First-principles data

Task: estimate the r2SCAN result for La2Co3Si (R-3m).
Answer: net magnetization 0.05 μB/atom

Q: What does r2SCAN give for Y6Ni2Sn (Immm)?
A: The cell volume per atom is 25.8 Å³/atom.

Task: estimate the r²SCAN+rVV10 result for molybdenum oxide (MoO₃) (P6₃/m, no. 176).
Answer: heat of formation -2.04 eV per atom
In the lab, MoO3 (orthorhombic MoO3 type, Pnma) shows a formation enthalpy of -180.3 kcal/mol (298 K).

Task: estimate the an independent-particle absorption spectrum with spin-orbit coupling (PBE, with HSE06's shift) result for lithium strontium tin sulfide (Li₂SrSnS₄) (I-42m, no. 121) (gap: HSE06, wavelength: 589, thickness: 500).
Answer: constringence including spin-orbit effects 16.9

Q: What does r2SCAN give for CaAl₂Si₂O₈ (P4₂nm, no. 102)?
A: The cell volume per atom is 13.8 Å³/atom.
Measurements on CaAl2Si2O8 (P-1) find a volume of 12.86 Å³/atom (diffraction).

Task: estimate the r²SCAN+U result for FeO (Cmcm).
Answer: largest site-resolved magnetic moment 3.44 μB, saturation magnetisation μ_0M_s 0.00 T and energetic preference for ferromagnetism over the lowest-lying alternative ordering -48 meV per magnetic atom
In experiments on FeO (Fm-3m), the ordered moment is 4.03 μB (for Fe, for the composition Fe₀.₉₉O, at 8 K, by neutron diffraction, on a powder).

Task: estimate the r2SCAN result for MgSiF₆ (Fm-3m, no. 225).
Answer: computed direct band gap 8.56 eV

Task: estimate the r2SCAN result for ilmenite TiSnO₃.
Answer: cell volume per atom 16.1 Å³/atom

Q: What does r2SCAN give for the Pr-Pd-Zn compound PrPd₆Zn (Fm-3m, no. 225) (remark: 4f levels left out)?
A: The computed energy gap is 0.00 eV.

Q: What does r2SCAN give for lutetium rhodium arsenide (Lu₄Rh₇As₆) (Im-3m, no. 229)?
A: The net magnetization is 0.00 μB/atom.

Task: estimate the r2SCAN result for cesium indium telluride (CsInTe₂) (C2/c, no. 15).
Answer: cell volume per atom 45.5 Å³/atom

Task: estimate the PBE result for EuOCl (Pmmn, no. 59).
Answer: mass per unit volume 4.37 g/cm3, E_hull (compound itself excluded from the hull) 52 meV per atom, cohesive energy (E_coh) 4.71 eV per atom and electronic DOS g(E_F) 1.36 per eV per atom
In the lab, EuOCl (P4/nmm) shows a density of 6.42 g/cm³.